Simulation summary

compound  space group  case  functional  volume [Å³/atom]  measured
C1 Ge1 Si4  Imm2, orthorhombic  uniaxial strain ε = -3% along [100]  PBEsol  16.4  -
Ag3 Bi2 Cs3  P6̄m2, hexagonal  -  PBE  43.7  -
Mn1 Pd1 Si1  P6̄2m, hexagonal  -  PBEsol  13.2  -
Be2 I1 P1  P3m1, trigonal  -  PBE+D3(BJ)  19.7  -
Cd1 Hg1 S1 Te1  P3m1, trigonal  (0001) biaxial strain, ε = -0.5%  SevenNet-l3i5 (machine-learned potential)  31.3  -
Ru2 W1  P3̄m1, trigonal  -  LDA  14.2  -
zinc-blende AlP  -  -  r²SCAN+D3(BJ)  20.3  -
NiW  Pmm2  -1% biaxial strain in the (001) plane  PBEsol  13.0  -
O5 Ti1 W1  I4mm, tetragonal  -  PBEsol  17.4  -
L21 AuAgZn₂  -  -  BLYP  17.5  volume 15.60 Å³/atom (diffraction)
C7 Ta5 W2  R3̄m, rhombohedral  (0001) biaxial strain, ε = +1.5%  r²SCAN  11.1  -
AuAs3  P4/mmm  -  PBE  21.0  -
In2GaN3  I-4m2  -  r²SCAN  14.1  -
Mg1 O6 Sn2 Zn1  Pm, monoclinic  uniaxial strain ε = +1.5% along [010]  PBEsol  11.8  -
As3 F3 Y4  P2/m, monoclinic  -  SevenNet-0 (machine-learned potential)  23.6  -
Ta2CSi  R-3m  -  PET-OMAD-S (machine-learned potential)  13.7  -